## perovskite barium stannate
rigid-ion Morse (force field) results
K0: 154 GPa
lab value: bulk modulus = 145.8 GPa (polycrystal, 95% dense, ultrasonic pulse-echo)

## WMoSSe3 (P3m1), neutral Se vacancy (site 2 of 3), 24-atom cell, from the pure elements
PBE+D3(BJ) results
formation energy E_f: 3.1 eV